| Formula | Space group | Theory | Remark | Mean atomic volume [Å3/atom] | experiment |
|---|---|---|---|---|---|
| Fe$_3$Ta | Fm$\bar{3}$m | EAM (force field) | - | 12.1 | - |
| eta-MgZn$_2$ | P6$_3$/mmc | DFT-r2SCAN | - | 16.0 | volume = 16.23 Å³/atom (diffraction) |
| Fe3Co2Ni | P4/mmm | EAM (force field) | - | 11.4 | - |
| Si3GeO8 | C2 | DFT-PBE | - | 15.3 | - |
| Pb$_6$S$_5$Se | C2/m | DFT-PBE | - | 27.6 | - |
| silicon(IV) oxide | Pna2$_1$ | PET-OMAD-S (machine-learned potential) | - | 15.2 | SiO2 (P3221): volume = 12.55 Å³/atom (diffraction) |
| 3C-carborundum | F$\bar{4}$3m | PET-OMAD-S (machine-learned potential) | - | 10.3 | volume = 10.35 Å³/atom (diffraction) |
| AlBiInP | Pmm2 | DFT-PBEsol | - | 28.2 | - |
| AlGa3P4 | P-43m | PET-MAD-S 1.6 (machine-learned potential) | - | 20.3 | - |
| AsGa$_3$In$_2$Sb$_4$ | Cm | DFT-PBEsol | - | 29.6 | - |
| ordered Sn$_{0.375}$Ge$_{0.375}$Si$_{0.25}$ | Fmm2 | GFN1-xTB (tight binding) | - | 26.6 | - |
| CGeSn$_2$ | R3m | DFT-PBEsol | - | 21.8 | - |
| CdPbS$_2$ | R$\bar{3}$m | DFT-PBEsol | - | 22.5 | - |
| AsIn$_6$P$_2$Sb$_3$ | Pmm2 | SevenNet-l3i5 (machine-learned potential) | - | 31.9 | - |
| Al$_2$As$_2$In$_2$PSb | Amm2 | DFT-PBEsol | - | 26.2 | - |
| Cl$_{12}$CsIn$_2$Li$_2$Rb$_3$ | R3m | SevenNet-0 (machine-learned potential) | - | 28.5 | - |
| TaZrCu | I4mm | PET-MAD-S 1.6 (machine-learned potential) | doubtful: it relaxed to a cell whose proportions differ from the given one's by over 8% | 17.6 | - |
| yttrium sesquioxide | Pbcn | DFT-PBE | - | 14.3 | Y2O3 (Ia-3): volume = 14.87 Å³/atom (diffraction) |
| rocksalt indium mononitride | Fm$\bar{3}$m | PET-OMAD-S (machine-learned potential) | - | 12.6 | InN (P63mc): volume = 15.39 Å³/atom (diffraction) |
| MgCdZn2Ge2O8 | Imm2 | DFT-PBEsol | - | 11.1 | - |
| ordered Sn$_{0.5}$Ge$_{0.5}$ | I$\bar{4}$m2 | GFN1-xTB (tight binding) | - | 20.0 | - |
| Cd$_2$HgMg$_2$Se$_4$Te | C2 | DFT-r2SCAN | - | 29.2 | - |
| ordered InAs$_{0.75}$P$_{0.25}$ | P$\bar{4}$3m | DFT-PBE | - | 28.8 | - |
| Co$_2$FeGaTi$_2$ | Cmcm | DFT-PBE | - | 13.1 | - |